{"compound": "MgSnCTe", "system": "(11-20) film, about 8 Å thick (on the ordered crystal's own axes)", "method": "revPBE+D3(BJ)", "calculated smallest direct gap [eV]": 0.394}
{"compound": "ordered Al0.25In0.75Se", "space_group": "P1, No. 1", "system": "sheet, 4-layer", "method": "PBE0@PBE", "calculated smallest direct gap [eV]": 2.919}
{"compound": "In2S3 (indium sulfide)", "space_group": "R-3m, No. 166", "method": "LDA", "calculated smallest direct gap [eV]": 0.748, "expt.": "In2S3 (β, I41/amd): smallest direct gap 2.03 eV (300 K, optical)"}
{"compound": "CdCl2-type magnesium chloride", "system": "sheet, 2-layer", "method": "HSE06@PBE", "calculated smallest direct gap [eV]": 7.337, "expt.": "bulk MgCl2 (R-3m): band gap 7.5 eV (estimated from Cl K X-ray emission and absorption spectra)"}
{"compound": "TiO2 (titanium dioxide)", "system": "(001) film, ≈9 Å thick, O → Se substitution at the outermost O sites", "method": "LDA", "calculated smallest direct gap [eV]": 1.795}
{"compound": "LaYO3 (lanthanum yttrium oxide)", "space_group": "P3m1, No. 156", "system": "(11-20)-oriented surface, 7.6 Å thick film", "method": "HSE06@PBE", "calculated smallest direct gap [eV]": 4.573}
{"compound": "ordered MgS0.5Se0.5", "space_group": "P4/mmm, No. 123", "system": "(110)-oriented surface, 10.6 Å thick film", "method": "r2SCAN", "calculated smallest direct gap [eV]": 3.082}
{"compound": "Ga2Al3P4As", "space_group": "Cm, No. 8", "system": "(010)-oriented surface, 3.9 Å thick film", "method": "revPBE", "calculated smallest direct gap [eV]": 2.320}